Computed values

compound  symmetry  case  functional  remark  result  experimental value
Cl7 Mn2 Re1  C2  -  r2SCAN+rVV10  the magnetic order is undecided  site magnetic moment (max.) 4.39 μ_B; magnetic polarization J 0.00 T; FM stabilisation energy against the most favourable competing order -26 meV per magnetic atom  -
Au3 Rb1 Se2  P-3m1  -  r2SCAN+rVV10  -  modulus of rigidity (G) 9 GPa; Young's modulus of elasticity 23 GPa  -
Cs2 I6 Te1  P-3m1  -  the RPA on the volume (on PBEsol's orbitals)  -  V0 (RPA) 44.50 Å^3/atom  -
rhombohedral LaGaO3  -  -  r2SCANh  -  heat of formation -3.00 eV atom⁻¹  -
As2 Cd1 Cs2 Zn1  P-6m2  -  HSEsol  -  atomic volume 32.0 Å^3/atom  -
ZrFe4Al8  I4/mmm  double counting: fixed, kelvin: 600  PBEsol+DMFT at 600 K with a fixed double counting, paramagnetic  -  energy gap from paramagnetic DMFT 0.0 eV; DMFT mass enhancement 1/Z 2.6; linear specific-heat coefficient γ (DMFT, per f.u.) 153.3 mJ/(mol K²); largest screened local moment along one axis from paramagnetic DMFT 1.0 μ_B; largest DMFT instantaneous local moment m_inst along the spin quantisation axis 1.90 μ_B  -
Mn1 Ni2 Si3 Ta3  Amm2  -  r²SCAN  the magnetic order is undecided  site magnetic moment (max.) 2.40 μ_B; magnetic polarization J 0.16 T; absolute spin polarisation at the Fermi level 18 %; FM stabilisation energy against the most favourable competing order 3 meV per magnetic atom  -
Fe1 Mn1 Ti1  Cmcm  -  r²SCAN  -  magnetization M 1.05 μB/atom  -
WIr3  Pm-3m  -  GGA-PBE  -  modulus of rigidity (G) 211.1 GPa; Young's modulus of elasticity 527 GPa  -
spinel ZnCr2S4  -  -  r²SCAN  -  magnetization M 0.86 μB/atom  saturation moment per atom = 0.8571 μB (single crystal, in a saturating field, 1.5 K, pulsed-field magnetisation)
C2 Cl2 O2 Os1  C2/c  -  r2SCAN+rVV10  -  heat of formation -0.87 eV atom⁻¹  -
BaIr2Ge2  I4/mmm  no spin  r²SCAN  -  ρ_calc 10.38 g/cm³; atomisation energy per atom 5.50 eV atom⁻¹; DOS(EF) 0.20 per eV per atom  -
C1 F1 K3 O3  R-3c  -  r²SCAN  -  ρ_calc 2.55 g/cm³; energy relative to the most stable decomposition products 3 meV/atom; atomisation energy per atom 4.61 eV atom⁻¹  -
elpasolite Rb2NaCrF6  -  -  r²SCAN  -  computed VBM–CBM gap 3.57 eV  -
Cu1 K1 La2 S6  C2/c  -  r²SCAN  -  heat of formation -1.59 eV atom⁻¹  -
Br3 Cl4 P2  R3  -  r2SCAN+D4  -  atomic volume 31.9 Å^3/atom  -
UCuAsN  P4/nmm  -  r²SCAN  -  site magnetic moment (max.) 1.13 μ_B; magnetic polarization J 0.21 T; absolute spin polarisation at the Fermi level 72 %; FM stabilisation energy against the most favourable competing order 24 meV per magnetic atom  -
F1 O1 V1  Pmn2_1  -  PBE+U  -  heat of formation -2.84 eV atom⁻¹  -
Br1 Cl2 I1  P-1  -  rev-vdW-DF2  -  ρ_calc 3.64 g/cm³; energy relative to the most stable decomposition products 4 meV/atom  -
fluorite-type PtGa2  -  -  r²SCAN  -  ρ_calc 10.63 g/cm³; atomisation energy per atom 4.42 eV atom⁻¹; DOS(EF) 0.36 per eV per atom  -
Au1 Ge1 Lu1  F-43m  -  r²SCAN  -  ρ_calc 11.28 g/cm³; energy relative to the most stable decomposition products 40 meV/atom; atomisation energy per atom 4.66 eV atom⁻¹; DOS(EF) 0.005 per eV per atom  -
Cr1 Ge1 Li1  F-43m  -  GGA-PBE  -  ρ_calc 4.23 g/cm³; energy relative to the most stable decomposition products 343 meV/atom; atomisation energy per atom 3.04 eV atom⁻¹; DOS(EF) 0.31 per eV per atom  -
Be1 F4 Mg1  I4_1/amd  -  HSE  -  atomic volume 9.7 Å^3/atom  -
C7H4NCl  P1  -  r2SCAN+D4  -  ρ_calc 1.50 g/cm³; energy relative to the most stable decomposition products 520 meV/atom  -